Computed values

When In4Al2N4AsP [Cm, no. 8] (ε_[010] = +2%, uniaxial) is calculated with PBEsol, the computed bandgap energy is 0.00 eV. We ran HSE06@PBE on HfSi3O8 [Fmm2] (at 3 GPa) and found that its computed bandgap energy is 6.55 eV. We ran PBEsol on Cd3InScO6 (cadmium indium scandium oxide) [R3m, no. 160] and found that its computed bandgap energy is 0.53 eV. We ran LDA on HfSnSe4 (hafnium tin selenide) [P-3m1, no. 164] (remark: doubtful: the gap is so narrow that the bands may be crossed or inverted) and found that its computed bandgap energy is 0.08 eV. We ran revPBE on antiperovskite Ti3InC [Pm-3m] and found that its computed bandgap energy is 0.00 eV. When Zn2SSe [P-4m2, no. 115] (-1.5% biaxial strain parallel to (110)) is calculated with PBE, the computed bandgap energy is 1.49 eV. We ran PBEsol on δ′-NbN [P63/mmc] (+2% biaxial strain in the (0001) plane) and found that its computed bandgap energy is 0.00 eV. In experiments on unstrained NbN (phase not stated), the band gap is 0 eV (a metal, no gap). When Cs2AuInCl6 (cesium gold indium chloride) [Pmn2_1, no. 31] (fixed Cs2AuInBr6 cell) is calculated with HSE06@PBE, the computed bandgap energy is 2.16 eV. We ran HSE06@PBE on InGa2BN4 [Cm, no. 8] and found that its computed bandgap energy is 2.20 eV. We ran PBEsol on intermetallic ScZrCu2 [Pm, no. 6] and found that its computed bandgap energy is 0.00 eV. When SnS [Cmce] is calculated with GW (G₀W₀@PBE), the computed bandgap energy is 0.93 eV. As measured, SnS (alpha-SnS, orthorhombic Pnma) has a band gap of 1.05 eV. When scandium orthoaluminate [R3c, no. 161] (+2% [1-100] uniaxial strain, lateral dimensions fixed) is calculated with PBE, the computed bandgap energy is 4.60 eV.